NiAu5 (space group Cmmm) / EAM (force field) (remark: without LO-TO splitting) / ω_max(Γ): 149 cm-1
SrCuSi (space group P63/mmc) / HSE06 (remark: without LO-TO splitting) / ω_max(Γ): 292 cm-1
ordered Sn0.25Si0.75 (space group Cm), ε_biax = +3% in the (001) plane / LDA (remark: without LO-TO splitting) / ω_max(Γ): 468 cm-1
NiC2N2SeS (space group Cm), +1.5% uniaxial deformation along [010] / r2SCAN+rVV10 (remark: without LO-TO splitting) / ω_max(Γ): 2195 cm-1
ScAuS2 (space group R-3m) / PBEsol (remark: without LO-TO splitting) / ω_max(Γ): 419 cm-1
RbTaSe2 (space group P-6m2) / r2SCAN (remark: without LO-TO splitting) / ω_max(Γ): 258 cm-1
PdPt2Sb2 (space group R-3m), ε = +2% along [1-100], all other strain components zero / r2SCAN (remark: without LO-TO splitting) / ω_max(Γ): 175 cm-1
CaF2-type NiSi2, biaxially strained by +2% in the (001) plane, cell otherwise fixed / HSE06 (remark: without LO-TO splitting) / ω_max(Γ): 324 cm-1
LaPtPb3 (space group I4mm) / HSE06 (remark: without LO-TO splitting) / ω_max(Γ): 158 cm-1
A15 Nb3Au, ε_biax = +1.5% in the (111) plane / r2SCAN (remark: without LO-TO splitting) / ω_max(Γ): 216 cm-1
TaNb2Au6 (space group R-3m), at 4 GPa / PET-MAD-S 1.6 (machine-learned potential) (remark: without LO-TO splitting) / ω_max(Γ): 199 cm-1
CoInSi (space group P21/m) / HISS (remark: without LO-TO splitting) / ω_max(Γ): 422 cm-1
NiAlSb (space group F-43m) / LDA (remark: without LO-TO splitting) / ω_max(Γ): 248 cm-1
Rb3HCl2 (space group P-3m1) / PET-MAD-S 1.6+D3(BJ) (machine-learned potential) (remark: without LO-TO splitting) / ω_max(Γ): 601 cm-1
Ta2PtAl3 (space group P3m1) / HSE06 (remark: without LO-TO splitting) / ω_max(Γ): 356 cm-1
Na2Ga2TeSe3 (space group C2) / SevenNet-0 (machine-learned potential) (remark: without LO-TO splitting) / ω_max(Γ): 224 cm-1
Nb4AlSnC2 (space group P-6m2) / PET-OMAD-S (machine-learned potential) (remark: without LO-TO splitting) / ω_max(Γ): 630 cm-1
Mg2V2O7 (space group C2/m), ε_biax = -1% in the (100) plane / r2SCAN (remark: without LO-TO splitting) / ω_max(Γ): 942 cm-1
CuPtF6 (space group R-3), +2% uniaxial deformation along [0001] / PBEsol (remark: without LO-TO splitting) / ω_max(Γ): 555 cm-1
Ag2ZnGeS4 (space group Pc) / r2SCAN (remark: without LO-TO splitting) / ω_max(Γ): 386 cm-1
AlB2-type CaSi2 (space group P6/mmm) / PBEsol (remark: without LO-TO splitting) / ω_max(Γ): 432 cm-1 [measured: CaSi2 (layered Zintl phase, R-3m): highest zone-centre phonon 415 cm⁻¹ (powder, Raman spectroscopy)]
Hf5Cu (space group P4/mmm) / r2SCAN (remark: without LO-TO splitting) / ω_max(Γ): 145 cm-1
TaWCr2 (space group Fm-3m) / SOGGA (remark: without LO-TO splitting) / ω_max(Γ): 293 cm-1
TaPd5 (space group Cmmm) / HSE06 (remark: without LO-TO splitting) / ω_max(Γ): 217 cm-1
MgAg2Al2 (space group C2/m) / HSE06 (remark: without LO-TO splitting) / ω_max(Γ): 326 cm-1
LaBi2O4Br (space group P4/mmm) / PBEsol (remark: without LO-TO splitting) / ω_max(Γ): 499 cm-1
CaMgAu2In2 (space group P-3m1), keeping the SrMgAu2In2 lattice / r2SCAN (remark: without LO-TO splitting) / ω_max(Γ): 179 cm-1
Ga2AsSb (space group Cm), -1.5% uniaxial strain along [100] / PET-OMat-S (machine-learned potential) (remark: without LO-TO splitting) / ω_max(Γ): 247 cm-1
SrPd2P2 (space group P4/mmm) / HSE06 (remark: without LO-TO splitting) / ω_max(Γ): 319 cm-1
V3W2 (space group I4/mmm) / PET-OMat-S (machine-learned potential) (remark: without LO-TO splitting) / ω_max(Γ): 288 cm-1
TiCo4Ag3 (space group I4/mmm) / PBEsol (remark: doubtful; without LO-TO splitting) / ω_max(Γ): 267 cm-1
MgGeTe2 (space group R-3m) / optB88-vdW (remark: without LO-TO splitting) / ω_max(Γ): 215 cm-1